Calculated properties

1. TiCrNi6 (space group Pmm2): HSE06 net magnetic moment 0.1 μB per atom
2. C₁₆H₈N₂ (space group P-1): HSE06+D3 longest distance from N to its first shell of neighbours 1.157 Å
3. FeHf₂Si₂ (space group Immm): SevenNet-0 (machine-learned potential) lowest optical phonon at the zone centre (negative if imaginary) 101.1 cm⁻¹
4. GeF₄ (space group C2/c): r²SCAN+D3(BJ) (remark: doubtful) volume 14 Å³ per atom [measured: GeF4 (I-43m): volume 16.50 Å³/atom (diffraction)]
5. C26H16O2 (space group P2/c): r²SCAN+D4 volume 9 Å³ per atom
6. Sr₄Zn₈SnGeSi₆ (space group I-42m), 7.5 GPa: SevenNet-l3i5 (machine-learned potential) volume 18 Å³ per atom
7. Pb₃Be₂S₅ (space group C2/m): HSE06 volume 23 Å³ per atom
8. Ba₃Bi₂O₇ (space group I4/mmm): PBEsol calculated band gap 0.0 eV
9. ScNbRuIn (space group P4mm): BEEF-vdW formation energy -0.3 eV per atom
10. BiS₂ (space group C2/m): rev-vdW-DF2 volume 27 Å³ per atom
11. Pb₄S₃ (space group R-3m): PBEsol formation energy -0.4 eV per atom
12. PbZrO3 (space group R-3c), +1.5% shear strain between [1-100] and [0001]: HSE06 onset of strong absorption (10 per μm) 4.485 eV, reflectance at 589 nm 16.12 %, refractive index at 589 nm 2.342, extinction coefficient at 589 nm 0.000, refractive index at 193 nm 2.921, extinction coefficient at 193 nm 1.518 [measured: unstrained PbZrO3 (Pbam): refractive index 2.18 (at 589 nm, middle principal value)]
13. SnGe (space group Pmma): WC density of states within about 0.4 eV of the Fermi level 0.135 states/eV per atom
14. HfPtO4 (space group I41md): HSE06+D3 volume 12 Å³ per atom
15. Ta₅Ni (space group C2/m): PBEsol formation energy 0.0 eV per atom
16. Ta₅CuAl₄ (space group P4/mmm): BEEF-vdW density of states within about 0.2 eV of the Fermi level 0.525 states/eV per atom
17. Hf₃Zr₃PdSb₂ (space group P-62m): mBEEF density of states within about 0.2 eV of the Fermi level 0.632 states/eV per atom
18. alpha-B (space group R-3m), +2.4% biaxial strain parallel to (11-20): r²SCAN mean electron effective mass 0.55 electron masses [measured: unstrained B (β-rhombohedral, R-3m): electron mass 4.5 m_e]
19. Fe2C (space group I4/mcm), at 4 GPa: r²SCAN density of states within about 0.2 eV of the Fermi level 0.687 states/eV per atom, spin polarisation near the Fermi level -9.48 %, largest spin moment on one atom 2.378 μB
20. GeC (space group P3m1), 5 GPa: PET-OMat-S (machine-learned potential) (remark: without LO-TO splitting) highest zone-center phonon frequency 777 cm⁻¹
21. SmTi2FeN (space group P4/mmm), at 3 GPa: PBEsol density of states within about 0.2 eV of the Fermi level 2.523 states/eV per atom, spin polarisation near the Fermi level 50.81 %, largest spin moment on one atom 5.145 μB
22. Sc₂SnGeSb₂Te₈ (space group Pm): SevenNet-0 (machine-learned potential) (remark: doubtful: it includes the strain energy of another functional's geometry) formation energy -0.6 eV per atom
23. Pt2PdMn3 (space group P3m1): PBEsol (remark: not the ground state) bulk modulus 164 GPa
24. InGaNAs (space group Cm): PET-OMat-S (machine-learned potential) elastic Debye temperature 314.7 K